First-principles data

HfMgB4 [P6/mmm, #191], 1:1 superlattice; RPA@r2SCAN (remark: doubtful: it includes the strain energy of another functional's geometry); formation energy -0.57 eV per atom
MgRhPdZn [F-43m, #216]; PBEsol; resistivity at 300 K 4.8 μΩ cm
Bi2Te2S [C2/m]; HSE06+D3(BJ); calculated band gap 0.45 eV [experimental value: Bi2Te2S (R-3m): band gap 0.22 eV (polycrystal, from the Seebeck coefficient against temperature)]
Sr2C3 [Pnnm, #58]; PBEsol+D3(BJ); formation energy -0.05 eV per atom
HfW2N2 [Immm, #71]; r²SCAN; volume 12.0 Å³ per atom
CsNbS3 [Amm2, #38]; PBEsol; mean electron effective mass 0.83 electron masses
L10 NiFe [P4/mmm], +1% biaxial strain in the (110) plane; EAM (force field) (remark: without LO-TO splitting); highest zone-center phonon frequency 483 cm⁻¹
Mo4C2SiGe [P-6m2]; PET-OMat-S (machine-learned potential); bulk modulus 215 GPa
Ca4Zr3PbO12 [Im-3m, #229]; PBEsol; formation energy -2.77 eV per atom
TiAs2O6F2 [P-3]; evGW0@PBEsol; calculated band gap 6.68 eV
Sn2PtS4Se2 [C2/m, #12]; rVV10 (remark: without LO-TO splitting); highest zone-center phonon frequency 297 cm⁻¹
YZn2Si2 [C2/m, #12]; PBEsol; resistivity at 300 K 17.3 μΩ cm
AgRuAu2 [I-4m2, #119]; HSE06; transverse speed of sound in a polycrystal 1.458 km/s; elastic Debye temperature 191.2 K
Pt4AgTiCu4 [Pmmm, #47], (100) biaxial strain, ε∥ = -4.5%, ε⊥ = 0; CHGNet 0.3.0 (machine-learned potential); lowest optical phonon at the zone centre (negative if imaginary) 33.95 cm⁻¹
LiHfPtTl [F-43m, #216]; PET-OMAD-S (machine-learned potential); bulk modulus 133 GPa
V6Mo [R-3, #148]; BEEF-vdW; density of states within about 0.2 eV of the Fermi level 1.528 states/eV per atom
CuPS3 [P42/mnm], at 8 GPa; DD-RSH-CAM; calculated smallest direct gap 2.505 eV [experimental value: CuPS3 (P42/mnm) at ambient pressure: band gap 2.2 eV (298 K, UV-vis diffuse reflectance)]
CaSnP2O8 [C2/m, #12]; r²SCAN; volume 12.6 Å³ per atom
Rb2BeO2 [I4/mmm]; MACE-MPA-0 (machine-learned potential) (remark: without LO-TO splitting); highest zone-center phonon frequency 1400 cm⁻¹
Ag3Cu [P6_3/mmc, #194], keeping the Pt3Cu lattice; HSEsol+SOC; density of states within about 0.2 eV of the Fermi level 0.265 states/eV per atom
TaHfWMo [P4mm, #99]; PET-OMat-S (machine-learned potential); formation energy -0.03 eV per atom
CdSiF6 [Fm-3m, #225]; LDA; mean electron effective mass 0.53 electron masses
Ca2PdN2 [I4/mmm, #139]; PBEsol; density of states within about 0.2 eV of the Fermi level 0.857 states/eV per atom; Drude plasma energy (mean over directions) 3.117 eV; Drude plasma energy (in the basal plane) 3.019 eV; Drude plasma energy (along c) 3.305 eV; resistivity times mean free path, ρλ (mean over directions) 12.67 10⁻¹⁶ Ω m²; resistivity times mean free path, ρλ (in the basal plane) 13.28 10⁻¹⁶ Ω m²
NbRhAl2 [P4/mmm, #123]; rev-vdW-DF2; volume 15.1 Å³ per atom